compound & symmetry & system & functional & remark & result & experimental value \\
\hline
MgZn4O5 & I-4 & +1% biaxial strain in the (001) plane & GGA-PBEsol & - & strain normal to the (001) plane -1.566 % & - \\
ScTaO4 & Cmc21 & - & r²SCAN & - & volume 12.7 Å³/atom & - \\
triclinic GeInO7ScSi & P1 & +1.2% biaxial strain in the (001) plane & SevenNet-0 (machine-learned potential) & - & energy relative to the unstrained cell 2.151 meV/atom; mean in-plane stress, positive in tension 2.248 GPa & - \\
trigonal AlIn2N3 & P3m1 & - & GGA-PBE & doubtful: it includes the strain energy of another functional's geometry & energy of formation -0.29 eV/atom & - \\
cubic GaTi3 & Fm-3m & - & PET-OMat-S (machine-learned potential) & - & bulk modulus 107 GPa & - \\
trigonal AlInNSb & P3m1 & +1% uniaxial strain along [0001] & GGA-PBE & without LO-TO splitting & top optical phonon 639 cm-1 & - \\
wurtzite SZn & - & - & SevenNet-0 (machine-learned potential) & - & volume 20.3 Å³/atom & volume = 19.81 Å³/atom (diffraction) \\
rhombohedral Cr3FeO6 & R3 & - & MACE-MPA-0 (machine-learned potential) & - & volume 10.3 Å³/atom & - \\
hexagonal CoNi4Pd5 & P-6m2 & - & GGA-PBEsol & doubtful & density of states within about 0.2 eV of the Fermi level 1.708 states/eV per atom; spin polarisation near the Fermi level -79.81 %; largest spin moment on one atom 1.926 μB & - \\
cubic CdMg2Sn & F-43m & - & GGA-PBEsol & doubtful & density of states within about 0.2 eV of the Fermi level 0.421 states/eV per atom & - \\
trigonal MoReSe2Te2 & P3m1 & - & rev-vdW-DF2 & - & energy of formation -0.18 eV/atom & - \\
Mg2C & Fm-3m & -3.6% uniaxial strain along [001] & GGA-PBEsol & - & mean electron mass 0.26 m_e & - \\